{"formula": "La₂YNi₂", "sg": "Cmmm, No. 65", "xc": "PBEsol+DMFT", "calculated band gap [eV]": 0.00}
{"formula": "MoAg", "sg": "P2₁/m, No. 11", "xc": "SCAN", "remark": "doubtful: it includes the strain energy of another functional's geometry", "heat of formation [eV per atom]": 0.43}
{"formula": "PtCd₃", "sg": "Pmmm, No. 47", "xc": "PBEsol", "average volume per atom [Å^3/atom]": 18.2}
{"formula": "ordered HgS₀.₄Se₀.₂Te₀.₄", "sg": "R3m, No. 160", "xc": "LAK", "calculated band gap [eV]": 0.00}
{"formula": "BaPdCuGa", "sg": "R3m, No. 160", "case": "under biaxial strain of -1.5% in the (0001) plane", "xc": "PBEsol", "remark": "without LO-TO splitting", "highest phonon wavenumber at q = 0 (without LO–TO splitting) [cm-1]": 225}
{"formula": "Na2AlGaS4", "sg": "I-4", "xc": "OFR2", "effective mass of electrons [mₑ]": 0.31}
{"formula": "SnPSe", "sg": "Immm, No. 71", "xc": "PET-OMat-S (machine-learned potential)", "average volume per atom [Å^3/atom]": 29.0}
{"formula": "Ba₂CuSi", "sg": "R3m, No. 160", "xc": "HSE06", "remark": "doubtful: it includes the strain energy of another functional's geometry", "heat of formation [eV per atom]": -0.31}
{"formula": "Be2Cd2SeTe3", "sg": "Amm2", "xc": "MACE-MPA-0+D3(BJ) (machine-learned potential)", "heat of formation [eV per atom]": -0.33}
{"formula": "BaSiSe₃", "sg": "C2/m, No. 12", "xc": "PBEsol", "remark": "without LO-TO splitting", "highest phonon wavenumber at q = 0 (without LO–TO splitting) [cm-1]": 460}
{"formula": "PdTl₂F₆", "sg": "Fm3̄m, No. 225", "case": "uniaxial [110] strain of -2.25%, laterally clamped", "xc": "r2SCAN", "mean NN distance [Å]": 2.150, "shortest bond length from F to its first coordination sphere [Å]": 1.918, "maximum first-shell bond length around fluorine [Å]": 1.918}
{"formula": "MgBiAsO₄", "sg": "Cm, No. 8", "xc": "PBEsol+D3", "directional harmonic mean hole mass ⟨1/mh*⟩⁻¹ [mₑ]": 3.174}
{"formula": "RuPt₃", "sg": "P4/mmm, No. 123", "xc": "r2SCAN", "a [Å]": 2.748, "cell length c [Å]": 7.857, "theoretical density [g/cm3]": 19.21, "mean NN distance [Å]": 2.707}
{"formula": "Cs2PoI6", "sg": "I4/m", "xc": "PBEsol0", "calculated band gap [eV]": 2.81}
{"formula": "SrCaO2", "sg": "R-3m", "xc": "AM05", "remark": "without LO-TO splitting", "highest phonon wavenumber at q = 0 (without LO–TO splitting) [cm-1]": 447}
{"formula": "Ti₂NiAu", "sg": "P4mm, No. 99", "case": "under biaxial strain of -2.4% in the (100) plane", "xc": "PBEsol", "lowest q = 0 optical phonon frequency ν_opt (minus sign if imaginary) [cm-1]": 130.0}
{"formula": "2H-silicon carbide", "case": "uniaxially strained by -0.8% along [11̄00]", "xc": "r2SCAN", "remark": "without LO-TO splitting", "highest phonon wavenumber at q = 0 (without LO–TO splitting) [cm-1]": 851, "experiment": "unstrained SiC (3-layer polytype, F-43m): highest zone-centre phonon = 795 cm⁻¹ (Raman)"}
{"formula": "InGa₅Se₅S", "sg": "Cm, No. 8", "case": "P = 4 GPa", "xc": "PET-OMAD-S+D3(BJ) (machine-learned potential)", "lowest q = 0 optical phonon frequency ν_opt (minus sign if imaginary) [cm-1]": 48.99}
{"formula": "Au₂Cu", "sg": "I4/mcm, No. 140", "xc": "PBEsol", "heat of formation [eV per atom]": 0.05}
{"formula": "Ti₄GaC₂As", "sg": "P6̄m2, No. 187", "xc": "PBEsol", "resistivity ρ at 300 K [uOhm cm]": 41.1}
{"formula": "MgLuNO", "sg": "P4/mmm", "xc": "r2SCAN", "remark": "without LO-TO splitting", "highest phonon wavenumber at q = 0 (without LO–TO splitting) [cm-1]": 545}
{"formula": "RbKNaTiOF₅", "sg": "Imm2, No. 44", "xc": "PBEsol", "remark": "without LO-TO splitting", "highest phonon wavenumber at q = 0 (without LO–TO splitting) [cm-1]": 865}
{"formula": "delafossite CuAlO2", "sg": "R-3m", "xc": "HISS", "calculated band gap [eV]": 4.45}
{"formula": "Al₂AsPSe₈", "sg": "C2, No. 5", "xc": "r2SCAN+D3(BJ)", "remark": "doubtful: it relaxed to a cell whose proportions differ from the given one's by over 8%", "effective mass of electrons [mₑ]": 0.78}
{"formula": "ordered Zn₀.₅Hg₀.₅Se", "sg": "P3m1, No. 156", "xc": "r2SCAN", "average volume per atom [Å^3/atom]": 26.0}
{"formula": "CaY₂Pt₃", "sg": "P4/mmm, No. 123", "xc": "HSE12s+SOC", "calculated band gap [eV]": 0.00}
{"formula": "LaLuCo2Si2", "sg": "Imma", "case": "+1.2% uniaxial strain along [100]", "xc": "PBEsol+DMFT", "calculated band gap [eV]": 0.00}
{"formula": "PtPd₂", "sg": "Cmcm, No. 63", "case": "uniaxially strained by -1.5% along [001]", "xc": "EAM (force field)", "lowest q = 0 optical phonon frequency ν_opt (minus sign if imaginary) [cm-1]": 98.86}
{"formula": "Li₇Zn", "sg": "Fm3̄m, No. 225", "xc": "PET-OMAD-S (machine-learned potential)", "lowest q = 0 optical phonon frequency ν_opt (minus sign if imaginary) [cm-1]": 80.19}
{"formula": "ordered Cd₀.₅Hg₀.₅O", "sg": "R3̄m, No. 166", "xc": "PBEsol", "theoretical density [g/cm3]": 8.818, "a [Å]": 3.481, "cell length c [Å]": 18.57, "average of the 6 shortest interatomic distances from the Cd site [Å]": 2.304}
{"formula": "ZrWS₄", "sg": "P2/m, No. 10", "xc": "r2SCAN+D3(BJ)", "remark": "without LO-TO splitting", "highest phonon wavenumber at q = 0 (without LO–TO splitting) [cm-1]": 373}
{"formula": "yttrium orthoaluminate (YAlO₃)", "sg": "P6₃cm, No. 185", "xc": "DD-r2SCANH", "calculated band gap [eV]": 7.13}